Simulation summary

Within r2SCAN meta-GGA, In2Ga2SSe3 in P3m1 is found to have a calculated energy band gap of 0.99 eV.

Within DFT-LDA, AlSb in R-3m (at 8 GPa) is found to have a calculated energy band gap of 0.00 eV. In the lab, AlSb (phase not stated) at ambient pressure shows a band gap of 1.6 eV (indirect, approximate absorption edge, optical absorption).

Within HSE03, Y2In3AlN6 in Cm is found to have a calculated energy band gap of 1.22 eV.

SnSiC2 in P3m1 was studied in HSE06@PBE, where its calculated energy band gap equals 1.87 eV.

Within DFT (PBEsol), RuWNiAl in F-43m (cell parameters taken from RuCoNiAl) is found to have a calculated energy band gap of 0.00 eV.

Ga3AlIn2N6 in P31m was studied in HSE06@PBE, where its calculated energy band gap equals 2.40 eV.

Ta3Nb5 in Pmmm (on the lattice of Ta3Mo5) was studied in DFT-LDA, where its calculated energy band gap equals 0.00 eV.

cadmium pyroantimonate in Fd-3m (-2% isotropic strain within the (001) plane) was studied in DFT (PBE), where its calculated energy band gap equals 0.48 eV.

Within DFT (PBEsol), InAlGa2Se6 in Cm is found to have a calculated energy band gap of 0.72 eV.

PbGeC2 in P-4m2 (uniaxial strain ∥ [110]: -1%) was studied in HSE06@PBE, where its calculated energy band gap equals 1.12 eV.

Within AM05, Sr2FeNiO6 in P4/mmm is found to have a calculated energy band gap of 0.00 eV.

Within PBE+D3, Cd2Zn2S3Se in P3m1 (uniaxial strain ∥ [1-100]: +3.6%) is found to have a calculated energy band gap of 0.68 eV.

2H-SiC in P63mc (started as wurtzite) was studied in WC, where its calculated energy band gap equals 2.16 eV. Experimentally, it has a band gap of 3.33 eV (2H).

Ca2ZrTiO4S2 in I4mm was studied in HSE06 hybrid DFT, where its calculated energy band gap equals 3.45 eV.

ZrSiC2 in P63mc was studied in r2SCAN meta-GGA, where its calculated energy band gap equals 1.13 eV.

Within LAK, ZrW2TiSi4 in Pmm2 (at 8 GPa) is found to have a calculated energy band gap of 0.00 eV.

Within DFT (PBEsol), Ca3MnO4 in C2/m (+0.5% isotropic strain within the (010) plane) is found to have a calculated energy band gap of 1.02 eV.

Within HSE06 hybrid DFT, Ce2ZrS6 in P-3m1 (remark: doubtful: the step to a band edge, which was taken from another method's bands, may not hold here) is found to have a calculated energy band gap of 0.90 eV.

Within WC, C40 TaSi2 in P6422 is found to have a calculated energy band gap of 0.00 eV. In the lab, TaSi2 (P6422) shows a band gap of 0 eV (a metal, no gap).

YInGa2O6 in R3 was studied in r2SCAN meta-GGA, where its calculated energy band gap equals 3.07 eV.

YScAlN3 in P3m1 was studied in HSEsol, where its calculated energy band gap equals 1.30 eV.

In3Ga4AlAs8 in Pm was studied in PBE0 (remark: doubtful: the step to a band edge, which was taken from another method's bands, may not hold here), where its calculated energy band gap equals 1.08 eV.

Zn8S5Se3 in P3m1 (+2% biaxial strain in the (0001) plane, other dimensions held) was studied in HSE06@PBE, where its calculated energy band gap equals 2.40 eV.

Within DFT (PBE), Ba2ZrSnO6 in C2/m (cell parameters taken from Pb2ZrSnO6) is found to have a calculated energy band gap of 3.37 eV. Experimentally, unstrained BaZr0.5Sn0.5O3 (alloy, Pm-3m) has a band gap of 4.2 eV (UV-vis diffuse reflectance at room temperature).

Within DFT-LDA, rock-salt AgCl in Fm-3m (started as rocksalt) is found to have a calculated energy band gap of 0.60 eV. As measured, it has a band gap of 3.2 eV (indirect).

RbMg4ScAs4 in P2/m was studied in DFT (PBEsol), where its calculated energy band gap equals 0.38 eV.

delafossite CuInO2 in R-3m was studied in DFT (PBEsol), where its calculated energy band gap equals 0.39 eV.

CoAl in R-3m (+2% biaxial strain in the (0001) plane) was studied in DFT (PBEsol), where its calculated energy band gap equals 0.00 eV. In experiments on unstrained CoAl (Pm-3m), the band gap is 0 eV (metallic, no gap).

Within PBE0, wurtzite InAs in P63mc is found to have a calculated energy band gap of 1.07 eV. In experiments on InAs (wurtzite, P63mc), the band gap is 0.44 eV (nanostructure, 300 K, polarized photocurrent spectroscopy).

Within PBE+D3(BJ), Ga2SbBi in P4mm is found to have a calculated energy band gap of 0.00 eV.

Mg3S2Se in Cm was studied in HSE06 hybrid DFT, where its calculated energy band gap equals 4.04 eV.

Ag6Cl5I in Cmmm was studied in r2SCAN meta-GGA, where its calculated energy band gap equals 1.16 eV.